{"compound": "Na4Sn", "space_group": "R-3m, no. 166", "method": "r²SCAN", "mean atomic volume [Å³ per atom]": 28.7}
{"compound": "ZnZrNb2O8", "space_group": "P2", "method": "r²SCAN+rVV10", "mean atomic volume [Å³ per atom]": 11.5}
{"compound": "B2OsW2", "space_group": "Pnnm, no. 58", "method": "r²SCAN", "mean atomic volume [Å³ per atom]": 11.2}
{"compound": "Ca3PbSe4", "space_group": "Pmmm, no. 47", "method": "r²SCAN", "mean atomic volume [Å³ per atom]": 27.1}
{"compound": "Ca4P6Pd5Pt", "space_group": "Immm, no. 71", "method": "r²SCAN", "mean atomic volume [Å³ per atom]": 17.8}
{"compound": "Ga2O6Sr3", "space_group": "Cmc2_1, no. 36", "method": "r²SCAN", "mean atomic volume [Å³ per atom]": 15.0}
{"compound": "Au4In6Rb", "space_group": "P-6m2, no. 187", "method": "r²SCAN", "mean atomic volume [Å³ per atom]": 23.6, "expt.": "volume = 23.05 Å³/atom (293 K, diffraction)"}
{"compound": "Na3As-type tripotassium antimonide", "method": "HSE06+D3", "mean atomic volume [Å³ per atom]": 39.4, "expt.": "volume = 42.02 Å³/atom (diffraction)"}
{"compound": "Mn2Zr", "space_group": "P6_3/mmc, no. 194", "method": "r²SCAN", "mean atomic volume [Å³ per atom]": 16.6}
{"compound": "AgCu4Sm", "space_group": "F-43m, no. 216", "method": "r²SCAN", "mean atomic volume [Å³ per atom]": 15.2}
{"compound": "tavorite lithium manganese hydroxyphosphate", "method": "r²SCAN", "mean atomic volume [Å³ per atom]": 9.6}
{"compound": "rock-salt magnesium sulphide", "space_group": "Fm-3m, no. 225", "method": "r²SCAN+rVV10", "mean atomic volume [Å³ per atom]": 17.5, "expt.": "volume = 17.61 Å³/atom (diffraction)"}
{"compound": "anorthite (CAS2)", "space_group": "P-1, no. 2", "method": "r²SCAN+rVV10", "mean atomic volume [Å³ per atom]": 12.7, "expt.": "volume = 12.86 Å³/atom (diffraction)"}
{"compound": "AsCdInS", "space_group": "R3m, no. 160", "method": "r²SCAN+rVV10", "mean atomic volume [Å³ per atom]": 26.7}
{"compound": "BaGa3Mg5", "space_group": "Cmcm, no. 63", "method": "r²SCAN", "mean atomic volume [Å³ per atom]": 24.4}
{"compound": "PaVO5", "space_group": "C2/c", "method": "r²SCAN", "mean atomic volume [Å³ per atom]": 17.1}